With HSE12s, we obtain for C10H8Br2Fe in P21 (at 3 GPa) a computed band gap of 5.5 eV.
Calculations on A15 Mo3Pt in #223 (5 GPa) with LDA (VWN) yield a computed band gap of 0.0 eV. As measured, Mo3Pt (A15, Pm-3n) at ambient pressure has a band gap of 0 eV (a metal, no gap).
Calculations on YbNiIn2 in #63 (-2% axial strain in the [010] direction) with HSE12s yield a computed band gap of 0.0 eV.
With HSE06, we obtain for YAg2Ga2 in #139 (5 GPa) a computed band gap of 0.0 eV.
Calculations on Ca2SnSe4 in #65 with GW (G₀W₀@r²SCAN) yield a computed band gap of 1.6 eV.
Calculations on CoPt6Sn in #123 ((001)-plane biaxial strain: +2%) with WC yield a computed band gap of 0.0 eV.
Calculations on Hf2Sn3S10 in #164 with M08-SO yield a computed band gap of 4.1 eV.
With HSE06, we obtain for HfNi2As2 in #139 a computed band gap of 0.0 eV.
With LDA, we obtain for YSc2In2N5 in #139 a computed band gap of 0.4 eV.
Calculations on BaIrRhO6 in P312 (at 4 GPa) with HSE06 (remark: doubtful) yield a computed band gap of 0.3 eV.
With r²SCAN, we obtain for VCrIr10 in #44 a computed band gap of 0.0 eV.
With HSEsol, we obtain for CdMnGe in #129 a computed band gap of 0.0 eV.
With GGA-PBEsol, we obtain for Fe2Ni in P-3m1 (-3% biaxial strain in the (11-20) plane, other dimensions held) a computed band gap of 0.0 eV.
Calculations on Ni3In in P63/mmc (+1.5% biaxial strain in the (0001) plane) with HSE06 yield a computed band gap of 0.0 eV. Measurements on unstrained Ni3In (P63/mmc) find a band gap of 0 eV (a metal, no gap).
With GW (G₀W₀@r²SCAN), we obtain for Sr3Sc2O6 in #139 (under +4.5% shear between [100] and [001]) a computed band gap of 4.1 eV.
With rMS-RPBEl, we obtain for Cd2Hg2STe3 in #156 ((0001)-plane biaxial strain: -0.5%) a computed band gap of 0.0 eV.
Calculations on Sr2NiPdSe4 in #12 with evGW@r²SCAN yield a computed band gap of 0.6 eV.
Calculations on C2H2N6O4 in #14 (4.5 GPa) with HSE06+D3(BJ) yield a computed band gap of 4.7 eV.
With r²SCAN+rVV10+SOC, we obtain for BaAgCuPb2 in #129 a computed band gap of 0.0 eV.
Calculations on Pd4Cd3 in R-3 with HSE06 yield a computed band gap of 0.0 eV.
With r²SCAN0, we obtain for CuAlSTe in #24 a computed band gap of 2.6 eV.
With SG4, we obtain for Mg2TiHg in #123 a computed band gap of 0.0 eV.
With HSE06, we obtain for Ca2FeBiO6 in #12 (remark: not the ground state; doubtful) a computed band gap of 1.3 eV.
Calculations on Pm2O3 in P-3m1 with HSE06 (remark: 4f levels left out) yield a computed band gap of 5.3 eV.